Simulation summary

formula; symmetry; system; method; volume [Å^3/atom]; lab value
ordered In0.5GaAl0.5O3; #146; -; r2SCAN; 10.1; -
T′-lanthanum copper oxide; #139; -; PBE+D3(BJ); 14.5; La2CuO4 (Cmce): volume = 13.63 Å³/atom (diffraction)
sodium yttrium chloride; #148; -; PET-OMat-S (machine-learned potential); 27.6; Na3YCl6 (P21/c): volume = 25.23 Å³/atom (293 K, diffraction)
SnSi4C2Ge3; Cm; -2% uniaxial strain along [001]; SevenNet-l3i5 (machine-learned potential); 17.5; -
B19 TiPt; -; -; MACE-MPA-0 (machine-learned potential); 15.6; TiPt (Pm-3m): volume = 16.26 Å³/atom (diffraction)
NbSi3C4; #156; -; GFN1-xTB (tight binding); 11.9; -
ordered Zr0.75Ti0.25Se2; #215; -; PBEsol; 22.7; -
Ga5Al2P2As5; #160; -; PBEsol; 22.0; -
NiPt; #187; -; PBE; 13.6; -
Cd3Pb; #166; -; PBE; 25.5; -
Ca2Mn2Ni5F18; P-1; -; PBE+U; 12.6; -
2H-tungsten disulphide; -; under 1 GPa pressure; GFN1-xTB (tight binding); 16.8; WS2 (P63/mmc) at ambient pressure: volume = 17.68 Å³/atom (diffraction)
ScNbPS2; #160; biaxially strained by -1% in the (0001) plane; PBE+D3(BJ); 18.3; -
β-MoSi2; P6222; +3% biaxial strain in the (0001) plane; r2SCAN; 13.9; unstrained MoSi2 (I4/mmm): volume = 13.42 Å³/atom (diffraction)
SnGe4C; #5; -; SevenNet-l3i5 (machine-learned potential); 20.5; -
beta-Sn; I41/amd; -1.6% uniaxial strain along [110]; PBE+D3(BJ); 26.8; unstrained Sn (I41/amd): volume = 27.06 Å³/atom (298 K, diffraction)
LaYSc2O6; #155; under 2 GPa pressure; SevenNet-0 (machine-learned potential); 13.0; -
bcc magnesium metal; -; -; PBEsol; 22.4; Mg (P63/mmc): volume = 23.79 Å³/atom (diffraction)
rhombohedral elemental antimony; #166; under 1.5 GPa pressure; PBEsol; 28.9; Sb (R-3m) at ambient pressure: volume = 30.21 Å³/atom (299 K, diffraction)
MgSnO3; R32; -; PBE; 12.0; -
MoReS4; #187; -; PBE+D3(BJ); 17.0; -
platinum digermanide; #58; -; PET-MAD-S 1.6 (machine-learned potential); 17.8; volume = 17.39 Å³/atom (diffraction)
Ga7PAs6; #160; -; GFN1-xTB (tight binding); 23.8; -
InTe; Pm-3m; -; PBE+D3; 28.6; InTe (Fm-3m): volume = 29.22 Å³/atom (diffraction)